First-principles data

Hf2WAl2Ga (C2/m)
functional: HSE06
volume per atom: 17.3 A^3/atom

La$_{2}$NiPdSn$_{2}$ (P$\bar{6}$m2)
functional: HSE06
elastic stiffness c33: 63.10 GPa
elastic stiffness c44: 40.39 GPa
polycrystalline Poisson's ratio ν (Hill average): 0.316
polycrystalline longitudinal sound velocity: 3.811 km s⁻¹
polycrystalline transverse sound velocity: 1.975 km s⁻¹
Θ$_{D}$ (elastic): 227.1 K

CdMg$_{4}$O$_{6}$Zn (C2), under uniaxial strain of +1% in the [010] direction
functional: PBEsol
electron effective mass m*: 0.27 m_0

Ga$_{4}$MnRu$_{5}$ (P4/mmm)
functional: r²SCAN
electronic density of states near the Fermi level (within about 0.2 eV): 0.652 states/eV per atom
spin polarization near E$_{F}$: 33.52 %
G$_{H}$: 111.2 GPa
Young's modulus (Voigt–Reuss–Hill average): 285.7 GPa
elastic stiffness c11: 336.4 GPa
elastic stiffness c12: 160.8 GPa

SSeTa (R3m), R3m site ordering, fraction of unlike pairs = 25%
functional: r2SCAN+D3(BJ)
formation enthalpy: -1.09 eV atom⁻¹

cubic perovskite O$_{3}$SiSr, -1.5% (001) biaxial strain
functional: r²SCAN
volume per atom: 9.7 A^3/atom
experiment: unstrained O3SiSr (C2/c): volume 14.87 Å³/atom (293 K, diffraction)

La$_{4}$PSe$_{3}$ (I4/mmm), +2.25% biaxial strain parallel to (001), zero out-of-plane strain
functional: HSE06
electronic density of states near the Fermi level (within about 0.2 eV): 0.406 states/eV per atom

AuH$_{6}$Rb$_{2}$Tl (Fm$\bar{3}$m)
functional: PBEsol
density ρ: 6.415 g/cm³
average nearest-neighbor distance: 2.080 Å
a-axis length: 8.429 Å

HgZn3Se3Te (Imm2)
functional: PBEsol
volume per atom: 25.3 A^3/atom

IrMoTaTi (F$\bar{4}$3m)
functional: HSE06
elastic stiffness c44: 104.6 GPa
polycrystalline Poisson's ratio ν (Hill average): 0.284
polycrystalline longitudinal sound velocity: 5.605 km s⁻¹
polycrystalline transverse sound velocity: 3.077 km s⁻¹
Θ$_{D}$ (elastic): 409.4 K

Zn3SeTe2 (C222), +0.75% biaxial strain in the (001) plane
functional: HLE17
electron effective mass m*: 0.09 m_0

CrFe$_{2}$Ru (P4mm)
functional: RPA@PBEsol
remark: not the ground state; doubtful: it includes the strain energy of another functional's geometry
formation enthalpy: 0.10 eV atom⁻¹

Al$_{2}$NiRu$_{4}$W (R$\bar{3}$m), +2.4% (10$\bar{1}$0) biaxial strain
functional: r²SCAN
electronic density of states near the Fermi level (within about 0.2 eV): 0.678 states/eV per atom
elastic strain energy: 21.48 meV per atom
mean biaxial stress (tension positive): 10.22 GPa

Li$_{2}$MoS$_{4}$ (Fd$\bar{3}$m)
functional: PBEsol
electron effective mass m*: 0.60 m_0

Fe$_{4}$IrTi (F$\bar{4}$3m)
functional: PBEsol
lowest zone-centre optic mode frequency (negative when imaginary): 119.0 cm⁻¹

PdPt$_{3}$Si$_{4}$ (P$\bar{1}$)
functional: PBEsol
volume per atom: 14.8 A^3/atom